Al4PSb3 (space group Pmm2), -1% biaxial strain in the (001) plane by HSE06@PBE → calculated smallest direct gap 1.247 eV
orthorhombic YAlO3 by DFT (PBEsol) → energy relative to the Pm-3m structure -131.5 meV/atom
monoclinic Pt3NiGe2Si2 (space group Pm), +1.5% shear strain between [010] and [100] by DFT (PBEsol) → mean distance to the nearest neighbour 2.409 Å, shortest distance from Ge to its first shell of neighbours 2.421 Å, longest distance from Ge to its first shell of neighbours 2.830 Å
tetragonal InAlP2 (space group P-4m2) by DFT (PBEsol) → volume 23 Å³ per atom
LaPd2Ge2 (space group I4/mmm) by DFT (PBE) → volume 20 Å³ per atom
trigonal SnSiAs2 (space group P3m1) by LAK → density of states within about 0.2 eV of the Fermi level 0.450 states/eV per atom, mean Fermi velocity 6.060 10⁵ m/s
tetragonal Ba3ZrHf2O9 (space group P4/mmm) by DFT (PBEsol) (remark: doubtful) → hole mass (harmonic mean over directions) 1.205 m_e
Rb4AsF (space group R-3m) by DFT (PBEsol) → lattice constant a 6.047 Å, lattice constant c 19.64 Å, density 3.492 g/cm³, mean distance to the nearest neighbour 2.994 Å
monoclinic Sr2ScNbO6 (space group C2/c) by DFT (PBEsol) (remark: without LO-TO splitting) → highest zone-center phonon 808 cm⁻¹
hexagonal SiSn (space group P63/mmc) by DFT (r2SCAN) → volume 23 Å³ per atom
BiAsSe2Te, 2D slab, -2% biaxial strain in its plane by DFT (PBE) → electron effective mass 0.10 electron masses
tetragonal Fe6GeSi (space group P4/mmm) by DFT-LDA → magnetic moment 1.5 μB per atom
HfO2 (space group P42/nmc) by PBEsol+U → volume 11 Å³ per atom; vs measured: HfO2 (P21/c): volume 11.53 Å³/atom (diffraction)
BO2N, sheet by SevenNet-0 (machine-learned potential) → lowest optical phonon at the zone centre (negative if imaginary) -595.1 cm⁻¹
cubic Cs3MoF6 (space group Fm-3m), at 15 GPa by DFT (PBEsol) → lattice constant a 8.882 Å, density 5.770 g/cm³, mean distance to the nearest neighbour 2.256 Å, mean distance from the Cs site to its first shell of neighbours 3.014 Å
InGaNSb (space group P3m1) by DFT (PBE) → density of states within about 0.2 eV of the Fermi level 0.275 states/eV per atom
Hg3S2Se (space group Cm) by hybrid DFT (HSE06) → calculated band gap 0.2 eV
hexagonal FeNbSe4 (space group P-6m2), +0.75% uniaxial strain along [11-20] by DFT-LDA → density of states within about 0.2 eV of the Fermi level 0.723 states/eV per atom, spin polarisation near the Fermi level -16.98 %, largest spin moment on one atom 1.492 μB
CrNbS4 (space group Cmmm), spins alternating (110) planes by DFT (PBEsol) → volume 17 Å³ per atom
orthorhombic Ag2PdO2 (space group Immm) by DFT (PBEsol) → longest distance from Ag to its first shell of neighbours 2.250 Å
trigonal MoSSe (space group P3m1), +3% biaxial strain in the (0001) plane, other dimensions held by GFN1-xTB (tight binding) (remark: doubtful: it relaxed to a cell whose proportions differ from the given one's by over 8%) → energy relative to the unstrained cell 17.53 meV/atom, mean in-plane stress, positive in tension 4.648 GPa
ferroelectric LiTaO3, +1.6% uniaxial strain along [0001], other dimensions held by HSE06@PBE → calculated band gap 5.6 eV; vs measured: unstrained LiTaO3 (R3c): band gap 4.7 eV
ErSc (space group P-6m2) by DFT (PBEsol) → formation energy 0.1 eV per atom
tetragonal InNaO (space group P4/mmm), -2.4% biaxial strain in the (001) plane by PET-OMAD-S (machine-learned potential) → volume 16 Å³ per atom